DFT results

HSE06 hybrid DFT gives Cu2Co2PtNi [P4/mmm, tetragonal] a magnetic moment per atom of 0.9 μ_B/atom.

r2SCAN meta-GGA predicts that Mg2ZnCd3Se3Te3 [Cm, monoclinic] has a mass density of 4.925 g cm⁻³, a ⟨d_NN⟩ of 2.638 angstrom, an a of 7.601 angstrom, a lattice parameter b of 13.17 angstrom, a unit-cell parameter c of 7.646 angstrom and an angle between the a and c axes of the conventional cell of 109.4 degrees.

MACE-MPA-0 (machine-learned potential) predicts that Ca3PdAl3Ge2 [P-62m, hexagonal] has a formation energy from the elements of -0.6 eV/atom.

BEEF-vdW predicts that AuSb [Cmcm, orthorhombic] has a lowest zone-center optical phonon frequency (negative if imaginary) of 48.69 cm^-1.

r2SCAN meta-GGA predicts that potassium azide (KN3) [R-3m, rhombohedral] has a formation energy from the elements of -0.2 eV/atom. As measured, KN3 (I4/mcm) has a formation enthalpy of -0.33 kcal/mol.

TM predicts that ordered Hf0.5Zr0.5O2 [Pmn2_1, orthorhombic] has a calculated band gap of 3.1 eV.

DFT-LDA gives HfO2 [P42/nmc] (+3% uniaxial strain along [001]) a volume of 11 A^3/atom. In the lab, unstrained HfO2 (P21/c) shows a volume of 11.53 Å³/atom (diffraction).

TPSS gives ordered Hg0.8Mg0.2S [R-3m, rhombohedral] (remark: doubtful: it includes the strain energy of another functional's geometry) a formation energy from the elements of -0.3 eV/atom.

HSE12 predicts that Y2PdTe [R3m, rhombohedral] has a volume of 27 A^3/atom.

r2SCAN meta-GGA predicts that Sr2CuO4 [I4/mmm, tetragonal] (pressurized to 16 GPa) has an a of 3.714 angstrom, a unit-cell parameter c of 11.87 angstrom, a mass density of 6.140 g cm⁻³, a ⟨d_NN⟩ of 2.007 angstrom, a d_min(O–first shell) of 1.857 angstrom and a longest O bond length in the first coordination shell of 1.878 angstrom. In the lab, Sr2CuO4 (I4/mmm) at ambient pressure shows a = 3.795, c = 12.507 Å (oxygen content 4-δ).

DD-RSH-CAM predicts that Na2ThCl6 [P-31m, trigonal] has a calculated band gap of 8.5 eV.

HISS+SOC predicts that Mg3MoN4 [Pmn21] has a calculated band gap of 5.0 eV.

DFT (PBEsol) predicts that Ta2Nb7 [C2/m, monoclinic] (-2% equibiaxial strain in (100)) (remark: without LO-TO splitting) has a highest Γ-point phonon frequency of 208 cm^-1.

DFT-LDA gives CaPbCl4 [P4/mmm, tetragonal] a formation energy from the elements of -2.0 eV/atom.

r2SCAN meta-GGA gives La2CrCoO6 [R-3] (remark: doubtful: the run may have ended in a false, metastable or unconverged electronic or spin state) a frequency of the highest optical mode at Γ in the computed cell of 668.0 cm^-1 and a largest single-site spin moment (m_max) of 2.975 μ_B.

r2SCAN meta-GGA predicts that ordered Ga0.5Al0.5As0.5Sb0.5 [Pmc2_1, orthorhombic] has a volume of 26 A^3/atom.

SG4 predicts that AuCd-type NbPt (uniaxial strain ε = -0.8% along [001]) has a lowest zone-center optical phonon frequency (negative if imaginary) of 90.02 cm^-1.

DFT (PBEsol) predicts that Sr2Al2Si2P3N3 [P1, triclinic] has an electron band mass of 0.46 m_0.

DFT (PBEsol) gives Pb2AlNbO6 [Fm-3m] a relative permittivity ε_r (electronic contribution, averaged over directions) of 6.873, a directionally averaged long-wavelength refractive index of 2.622 and a birefringence Δn (n_e − n_o) of 0.000.

r2SCAN meta-GGA predicts that Sc2ZnGeO6 [R-3, rhombohedral] has a lowest zone-center optical phonon frequency (negative if imaginary) of 130.4 cm^-1, an average κ_L at room temperature of 6.961 W/m-K, a phonon thermal conductivity perpendicular to the c-axis at room temperature of 6.988 W/m-K, a lattice thermal conductivity in the c direction at room temperature of 6.908 W/m-K and a directionally averaged lattice thermal conductivity at room temperature without isotope scattering of 7.017 W/m-K.

DFT-LDA gives BaMg2Zn2 [I4/mmm, tetragonal] an electronic DOS in a window of about ±0.2 eV centered on the Fermi energy of 0.775 states/eV per atom.

DFT (PBEsol) gives Si3Se4 [Pbam, orthorhombic] (uniaxial strain ε = +1.6% along [010]) (remark: doubtful: it relaxed to a cell whose proportions differ from the given one's by over 8%; without LO-TO splitting) a highest Γ-point phonon frequency of 379 cm^-1.

HSE06 hybrid DFT predicts that Sc2InN3 [P-3m1] (-1.2% biaxial strain in the (0001) plane) has a calculated minimum vertical band gap of 3.236 eV.

r²SCAN+D4 predicts that BaMgTeSe [Pm, monoclinic] has a m_h* (harmonic average over directions) of 0.395 m_0 and a frequency of the highest optical mode at Γ in the computed cell of 246.3 cm^-1.

HSE06 hybrid DFT predicts that Sc2TiN [Immm, orthorhombic] (lattice fixed to that of Sc2ZrN) has a lowest zone-center optical phonon frequency (negative if imaginary) of 139.8 cm^-1.

r2SCAN meta-GGA gives CuPt-ordered In0.5Al0.5P (pressurized to 1.5 GPa) an a of 3.993 angstrom, a unit-cell parameter c of 19.61 angstrom, a mass density of 3.749 g cm⁻³, a ⟨d_NN⟩ of 2.396 angstrom, a d_min(Al–first shell) of 2.341 angstrom and a longest Al bond length in the first coordination shell of 2.411 angstrom.

MS-PBEl gives Mn2CoGa [F-43m, cubic] (+2.4% biaxial (111) strain at constant perpendicular cell length) a magnetic moment per atom of 2.0 μ_B/atom. When unstrained Mn2CoGa (F-43m) is measured, the saturation moment per atom is 0.5125 μB (polycrystal, 5 K, SQUID VSM magnetisation).

r2SCAN meta-GGA predicts that BeZnTe2 [P3m1] (-1.5% biaxial strain in the (0001) plane) has an a of 4.087 angstrom, a unit-cell parameter c of 6.911 angstrom, a mass density of 5.474 g cm⁻³, a ⟨d_NN⟩ of 2.494 angstrom, a d_min(Te–first shell) of 2.453 angstrom and a longest Te bond length in the first coordination shell of 2.626 angstrom.

BLYP predicts that Sn2CN4 [Aea2, orthorhombic] (under uniaxial strain of +2.4% in the [001] direction, other dimensions fixed) has an E_strained − E_unstrained of 2.837 meV per atom and an axial stress under uniaxial loading (tensile positive) of 1.878 GPa.

DFT (PBEsol) gives CsKSeS [P3m1] (remark: without LO-TO splitting) a highest Γ-point phonon frequency of 365 cm^-1.

MACE-MPA-0 (machine-learned potential) predicts that CdPb3S4 [Pm-3m, cubic] has a θ_D^el of 210.7 K.

DFT (PBEsol) predicts that LaInCu2O4 [P2/m, monoclinic] has a volume of 16 A^3/atom.